Calculated properties

crystal; space group; case; theory; formation energy [eV/atom]; lab value
Ta4NbOs3; Pmmm; -; r2SCAN meta-GGA; -0.36; -
ordered Hf0.75Zr0.25N; R-3m; -; r2SCAN meta-GGA; -1.90; -
Ca1 Cu3 Y1; Cmcm; -; r2SCAN meta-GGA; -0.16; -
Al7 O48 Rh1 W12; P1; -; r2SCAN meta-GGA; -2.50; -
As1 C1 Hf2; P63/mmc; -; r2SCAN meta-GGA; -1.10; -
Al8 Gd1 Sr3; R3m; -; r²SCAN+rVV10; -0.34; -
Bi1 Er1 Te3; R3m; -; r²SCAN+rVV10; -0.93; -
As4 Ga1 Na3 Sr3; P63mc; -; r²SCAN+rVV10; -1.01; -
LaGaSe2; Pm; -; HSE06+D3; -1.65; -
CuAu-ordered InGaP2; P-4m2; -; HSE06 hybrid DFT; -0.40; -
Cd5 In2 Te8; I-4m2; -; r²SCAN+rVV10; -0.49; -
Ag1 Cu3; P4/nmm; -; r2SCAN meta-GGA; 0.06; -
Br5 Cs2 Nb1 Se1; I4mm; -; HSE06+D3; -1.44; -
Zr3TlN; Pm-3m; no spin; r2SCAN meta-GGA; -0.85; -
Ge2 Rh2 Sr1; I4/mmm; -; r2SCAN meta-GGA; -0.85; -
Al6 Au1 H36 Li5 Rb12; R-3; no spin; r²SCANh; -0.32; -
Ag1 Co1 Sc2 Sn2; P3m1; -; r²SCAN+rVV10; -0.47; -
Gd2 Zn17; R-3m; -; r2SCAN meta-GGA; -0.28; -
Rb2 S5; P212121; -; r²SCAN+rVV10; -0.74; -
La4Pd20Sn12H; Pm; no spin; r2SCAN meta-GGA; -0.62; -
Li2 Mg1 Pb1; Fm-3m; -; DFT (PBEsol); -0.28; -
ε-Ag3Sn; Pmmn; -; r2SCAN meta-GGA; 0.02; formation enthalpy -18.8 kJ/mol (extrapolated from measurements at 327 to 427 K, at 298 K, by electromotive force measurements)
Ca2Au6Sb; P-3; -; r2SCAN meta-GGA; -0.57; -
Ba15CaHf4Ti12O48; R3m; -; HSE06 hybrid DFT; -3.28; -